Computed values

We ran PBE on a neutral As-site vacancy (V_{As}) (site 4 of 6) in GaB5As6 [Cm] (supercell of 36 atoms) and found that its net spin moment of the cell is 0.989 μB and its largest spin moment on one atom is 0.227 μB.
We ran r2SCAN on Al7InGa2As4Sb6 [Pm] and found that its mean distance from In to its 4 nearest neighbours is 2.657 Å and its mean distance from Al to its 4 nearest neighbours is 2.592 Å.
Experiment gives Ag3Sn (Pmmn) a volume of 18.49 Å³/atom (diffraction). We ran PBEsol on Ag3Sn [R-3m] and found that its volume is 18.2 Å³ per atom.
We ran PBEsol on the (001) surface of beta-SbO2 [C2/c] (3.9 Å film) and found that its mean distance to the nearest neighbour is 1.943 Å, its distance between the film's outermost nuclei is 2.443 Å and its shortest distance between two atoms is 1.902 Å.
When a neutral Si-on-Ge antisite (site 7 of 10) in Ge5Si3 [P1] (32-atom cell, Si-rich) is calculated with SevenNet-l3i5 (machine-learned potential), the defect formation energy is -0.01 eV.
When a (110) thin film of Li3Mg2 (about 9 Å thick, with scandium in place of the outermost lithium) is calculated with PBEsol, the density of states within about 0.2 eV of the Fermi level is 1.010 states/eV per atom.
We ran revPBE on ordered GeS0.5Se0.5 [P21/m] and found that its hole mass (harmonic mean over directions) is 0.468 m_e.
When PbSn3O8 [Cmmm] is calculated with PBE+D3(BJ) (remark: doubtful: the gap is so narrow that the bands may be inverted), the mean electron mass is 0.14 electron masses.
When ordered MoS1.25Se0.75 [P3m1] is calculated with revPBE, the calculated widest gap near the Fermi level is 0.502 eV and the calculated gap between filled and empty levels is 0.502 eV.
We ran PBE+D3(BJ) on Sn on a lattice site (Sn_{As}) in gray arsenic [R-3m] (on 1 of 32 sublattice sites) (remark: doubtful: it includes the strain energy of another functional's geometry) and found that its substitution energy is 0.07 eV.
When the (010) surface plane of ordered NbAs0.5P0.5 [Imm2] (6.8 Å thick) is calculated with PBE, the work function is 4.39 eV.
When InAlB4N6 [Cm] is calculated with HSE06@PBE, the calculated band gap is 4.37 eV.
When neutral As on the Li site (As_{Li}) in LiCoAs [P4/nmm] (supercell of 24 atoms) is calculated with PBEsol, the density of states within about 0.4 eV of the Fermi level is 0.629 states/eV per atom, the spin polarisation near the Fermi level is 4.42 %, the net spin moment of the cell is 0.701 μB and the largest spin moment on one atom is 0.093 μB.
When the (010) surface plane of ordered Sn0.5Ge0.5S [Cm] (7.7 Å thick) is calculated with PBEsol, the electron affinity is 3.85 eV.
We ran PET-OMat-S+D3(BJ) (machine-learned potential) on Al5NP4 [Imm2] and found that its volume is 17.8 Å³ per atom.
We ran MACE-MPA-0+D3(BJ) (machine-learned potential) on an As dopant on a S site (As_{S}) in MoSTe [P-3m1] (1 in every 8, with -0.8% equibiaxial strain parallel to (0001) in the ordered crystal's frame) and found that its substitution energy is 1.30 eV.